Ti4NbCo5 in P4/mmm by r²SCAN -> net magnetic moment μ 0.55 Bohr magnetons per atom
BeP2 in C2/c by r2SCAN+rVV10 -> maximum acousto-optical figure of merit n⁶p²/(ρv³) for longitudinal sound waves 4.93 10⁻¹⁵ s³/kg, maximum Brillouin figure of merit n⁷p²/(ρv) 1045.7 10⁻⁹ m² s/kg, pressure coefficient of the mean refractive index 4.68 10⁻³ per GPa, largest stress-optical coefficient 13.5 per TPa
Nd2Te4O11(101) slab in C2/c by r²SCAN -> surface energy γ 0.38 J/m^2
Tm4B3C4(110) slab in P-1 by r²SCAN -> work function Φ 3.08 eV
PoO2 (polonium dioxide) in Fm-3m by HSE06, on the structure from B3LYP, of the electrons alone, at long wavelengths -> n (HSE06) 2.673, HSE06 birefringence 0.000
Li2HgBi in Fm-3m, (111) surface by r2SCAN+rVV10 -> surface energy γ 0.58 J/m^2
AlSb (aluminum antimonide) by r2SCAN+rVV10, quasi-harmonic to first order -> linear thermal expansivity α averaged from 300 K to 1000 K using the r2SCAN meta-GGA 4.9 ppm/K, αV BT (300 K, r²SCAN) 0.73 MPa/K, Grüneisen γ (300 K, r²SCAN) 0.57, direction-averaged linear expansion coefficient αL(300 K) computed with the r2SCAN functional 4.3 ppm/K, αa (300 K, r2SCAN) 4.3 ppm/K, axial thermal expansivity along b at T = 300 K from r²SCAN 4.3 ppm/K; vs expt.: Grüneisen parameter = 0.6 (high-temperature value, thermal expansion), linear thermal expansion coefficient = 4.2 10⁻⁶/K (300 K), linear thermal expansion coefficient = 3.7 10⁻⁶/K (zincblende, 300 K)
Heusler InTiCu2(210) slab in Fm-3m by r²SCAN -> surface energy γ 1.67 J/m^2
SiSe2 (silicon diselenide) in I-42d by r²SCAN -> G 17 GPa, Young's modulus of elasticity 42 GPa
Fe4Ge(121) slab in I4/m by r²SCAN -> work function Φ 4.61 eV
BeZnTe2 in I-42d, bands: hse06, direction: fastest, kelvin: 300, field: 100, length: 50 by ensemble Monte Carlo (on r2SCAN's valleys corrected by HSE06) (remark: with couplings borrowed from higher states) -> electron mobility parallel to the electric field (Monte Carlo) 390 cm2/V·s
GaVTiN(10-12) slab in P-3m1 by r²SCAN -> work function Φ 3.66 eV
Sc2GeSe in Cmcm by r²SCAN -> rms Fermi velocity 3.91 10⁵ m/s, plasma frequency along the a axis 2.70 eV, ħω_p,b 2.26 eV, plasma frequency along the c axis 3.37 eV
La2SnO5 in P21/c by r²SCAN -> heat of formation -2.98 eV per atom
W2ZnCuO8 in P1 by r2SCAN+U -> heat of formation -1.91 eV per atom
GaAl2N3 in Cmc21, temperature: 300 by HSE -> largest eigenvalue of the κl tensor at 300 K (HSE06 + BTE) 114.71 W/m·K, average isotopically pure lattice thermal conductivity at 300 K (BTE, HSE06) 113.73 W/m·K, fraction of the scattering of heat-carrying phonons arising from four-phonon (4ph) processes in an HSE06 Boltzmann transport calculation at 300 K 1.7 %, phonon mean free path at 50% cumulative lattice thermal conductivity at 300 K (BTE, HSE06) 656.9 nm, κph(300 K) along a from HSE06 Boltzmann transport calculations 104.20 W/m·K, lattice thermal conductivity along the b axis at 300 K from the Boltzmann transport equation with HSE06 110.28 W/m·K